First-principles data

Calculations on BaSrCdO<sub>3</sub> in Imm2, orthorhombic with revTPSS (remark: doubtful: it includes the strain energy of another functional's geometry) yield a formation enthalpy of -2.0 eV per atom.
With GGA-PBE, we obtain for Ti<sub>3</sub>V<sub>5</sub>C<sub>4</sub> in P3m1, trigonal (in the unit cell of Ti<sub>3</sub>Ta<sub>5</sub>C<sub>4</sub>) an average nearest-neighbor distance of 2.260 Å and a first-shell ⟨d⟩ at the V site of 2.770 Å.
With GGA-PBEsol, we obtain for wurtzite gallium phosphide (remark: without LO-TO splitting) an ω<sub>max</sub>(Γ) of 366 cm⁻¹. Measurements on GaP (zinc blende, F-43m) find a highest zone-centre phonon of 367 cm⁻¹ (Raman spectroscopy).
With GGA-PBE, we obtain for hexagonal gadolinium oxide a lattice constant a of 3.744 Å, a lattice constant c of 5.961 Å, a ρ<sub>calc</sub> of 8.320 g/cc and an average nearest-neighbor distance of 2.326 Å. Experiment gives Gd2O3 (Ia-3) a density of 7.61 g/cm³.
Calculations on Sc<sub>2</sub>AlGa<sub>3</sub>N<sub>6</sub> in P2/m, monoclinic with GGA-PBEsol (remark: without LO-TO splitting) yield an ω<sub>max</sub>(Γ) of 708 cm⁻¹.
With MACE-MPA-0 (machine-learned potential), we obtain for ScBAs<sub>2</sub> in P3m1, trigonal (remark: doubtful: it relaxed to a cell whose proportions differ from the given one's by over 8%) a cell volume per atom of 19 Å³/atom.
Calculations on Zr<sub>3</sub>GeO<sub>8</sub> in I-42m, tetragonal (ε<sub>biax</sub> = +0.8% in the (001) plane) with LDA yield an energy relative to the unstrained structure of 2.195 meV atom⁻¹ and a mean in-plane normal stress in the tension-positive convention of 4.149 GPa.
Calculations on ordered PtS<sub>0.2</sub>Se<sub>1.2</sub>Te<sub>0.6</sub> in P3m1, trigonal (ε<sub>biax</sub> = -0.5% in the (0001) plane) with r²SCAN+D3(BJ) yield a cell volume per atom of 22 Å³/atom.
With LDA, we obtain for ordered Ge<sub>0.2</sub>Si<sub>0.8</sub>C in R3m, rhombohedral (at p = 3 GPa) a density of states N(E) averaged over approximately E<sub>F</sub> ± 0.2 eV of 0.160 states/eV per atom.
Calculations on CsCl-type AlNi with SCAN yield a cell volume per atom of 12 Å³/atom. Experimentally, it has a volume of 11.96 Å³/atom (diffraction).
Calculations on PbCdSeTe in R3m with GGA-PBEsol yield a cell volume per atom of 27 Å³/atom.
Calculations on HfCoNiSi<sub>2</sub> in I-4m2, tetragonal with r²SCAN yield a cell volume per atom of 13 Å³/atom.
With GGA-PBE, we obtain for ordered GaTe<sub>0.5</sub>S<sub>0.5</sub> in R-3m, rhombohedral a formation enthalpy of -0.2 eV per atom.
Calculations on ordered TaW<sub>0.5</sub>Mo<sub>0.5</sub>Se<sub>4</sub> in Pmm2, orthorhombic with LDA yield a cell volume per atom of 20 Å³/atom.
With GGA-PBEsol, we obtain for Na<sub>3</sub>V<sub>6</sub>N<sub>11</sub> in P4bm, tetragonal an electron effective mass of 1.41 mₑ.
With GGA-PBEsol, we obtain for purple plague (AuAl<sub>2</sub>) in Fm-3m, cubic a density of states N(E) averaged over approximately E<sub>F</sub> ± 0.2 eV of 0.301 states/eV per atom, an average band velocity magnitude at E<sub>F</sub> of 10.96 10⁵ m/s and a m.p. of 1210 K. In experiments on it, the melting point is 1333 K.
Calculations on ordered HgS<sub>0.5</sub>Se<sub>0.5</sub> in R-3m, rhombohedral with r²SCAN (remark: doubtful: it includes the strain energy of another functional's geometry) yield a formation enthalpy of -0.1 eV per atom.
Calculations on ordered Hf<sub>0.2</sub>Ti<sub>0.8</sub>N in I4/m, tetragonal (+3% axial strain in the [001] direction) with GGA-PBE yield a cell volume per atom of 10 Å³/atom.
With revPBE+D3(BJ), we obtain for CdInAlO4 in R3m an electron effective mass of 0.22 mₑ.
With GGA-PBEsol, we obtain for Mg<sub>5</sub>AgAuZn<sub>5</sub> in Pm, monoclinic (ε<sub>biax</sub> = -1% in the (010) plane) a cell volume per atom of 18 Å³/atom.
Calculations on ordered Sn<sub>1.5</sub>Ge<sub>1.5</sub>N<sub>4</sub> in Pm, monoclinic with GGA-PBEsol yield a calculated minimum direct band gap of 0.490 eV.
With HSE, we obtain for an isolated sheet of NiCl<sub>2</sub> (nickel chloride) (strained -1.2% along both in-plane axes) a VBM depth below vacuum of 7.8 eV.
With AM05, we obtain for PbSrTi2O6 in P4/mmm (+1.5% shear strain between [110] and [001]) a calculated minimum direct band gap of 1.940 eV.
Calculations on wurtzite silicon carbide with LDA yield a calculated minimum direct band gap of 3.986 eV. Experimentally, SiC (cubic, F-43m) has a smallest direct gap of 6.0 eV (300 K).